DFT results

When C21H14NOP [P2_1] is calculated with r2SCAN+rVV10, the mean atomic volume is 10.3 Å³ per atom.
We ran HSE06 on Cd4OS3(110) [Pmn2_1] (terminated by CdO over Cd, from the bulk band edges) and found that its ionization potential (IP) is 6.33 eV.
When GaNOZn(010) [Pmc2_1] (terminated by O over Ga, from the bulk band edges) is calculated with r2SCAN, the E_vac − E_CBM is 4.21 eV.
We ran r2SCAN+rVV10 on CSe2V2 [R-3m] and found that its work function of the layer is 5.14 eV, its monolayer thickness between outermost atomic centers is 5.53 Å, its layer strain upon isolation from the bulk is 0.0 %, its centre-to-centre layer separation in the crystal is 8.98 Å and its shortest interlayer contact is 3.88 Å.
We ran r2SCAN with HSE06 band edges on Mg on Cu's site in Cu3N [Pm-3m] (in equilibrium with the phases into which the crystal would decompose) and found that its formation energy ΔEf with the Fermi level at the center of the bandgap is 0.40 eV.
We ran r2SCAN on a random alloy of Co1.5Fe0.5MnAl [Fm-3m] and found that its average sphere-integrated spin moment magnitude per Co atom is 1.18 μB, its average sphere-integrated spin moment magnitude per Fe atom is 2.70 μB, its average sphere-integrated spin moment magnitude per Mn atom is 3.05 μB and its average sphere-integrated spin moment magnitude per Al atom is 0.11 μB.
We ran r2SCAN+rVV10 with HSE06 band edges on interstitial H in Ag2MgSiTe4 [I-42m] and found that its (+/−) defect level above the top of the valence band is 0.51 eV and its (+/−) defect level below the bottom of the conduction band is 0.91 eV.
When AlCaCuSr [R3m] is calculated with r2SCAN+rVV10, the saturation magnetisation μ_0M_s is 0.026 T and the P(EF) is 17 %.
We ran r2SCAN+rVV10 with HSE06 band edges on interstitial H in Ag2InGaTe4 [I-4] (in the growth that favours it most) and found that its formation energy in the +1 charge state with the Fermi level at the valence band maximum is 1.20 eV and its formation energy in the -1 charge state with the Fermi level at the valence band maximum is 2.49 eV.
When AgAu2GeS4 [I222] is calculated with r2SCAN+rVV10, the minimum germanium–sulfur bond distance d_min is 2.24 Å, the minimum gold–sulfur bond distance d_min is 2.33 Å and the minimum silver–sulfur bond distance d_min is 2.55 Å.
We ran r2SCAN with HSE06 band edges on Mg vacancy in Mg3Al14O24 [Cm] (site 2a at 0.51 0 0.76, in the growth that favours it most) and found that its formation energy ΔEf with the Fermi level at the center of the bandgap is 0.71 eV.
We ran r2SCAN on cubic perovskite strontium chromite [Pm-3m] and found that its total magnetic moment per atom is 0.00 μB per atom.
We ran r2SCAN+rVV10 on ottemannite tin sesquisulfide(101) (terminated by Sn over half a plane of S and 2 S, from the bulk band edges) and found that its ionization potential (IP) is 4.87 eV. In experiments on Sn2S3 (Pnma), the ionisation energy is 4.66 eV (single crystal, XPS valence band edge and secondary electron cutoff).
We ran r2SCAN+rVV10 on the (101) surface of La2GeS [I41/amd] (ending in LaS over LaGe) and found that its outward relaxation of surface S atoms relative to the slab center is -0.08 Å and its outward relaxation of surface La atoms relative to the slab center is -0.12 Å.
When the nitrogen vacancy in C18H18Br2N2 [P2_1/c] is calculated with DD-RSH-CAM, the (+/0) defect level above the top of the valence band is 1.77 eV, the (+/0) defect level below the bottom of the conduction band is 3.98 eV, the (0/−) defect level above the top of the valence band is 5.25 eV and the (0/−) defect level below the bottom of the conduction band is 0.50 eV.
We ran HSE06 on the (010) surface of BaIr2Si9 [C2/c] (ending in half a plane of Si over Ba, from the bulk band edges) and found that its ionization potential (IP) is 4.91 eV.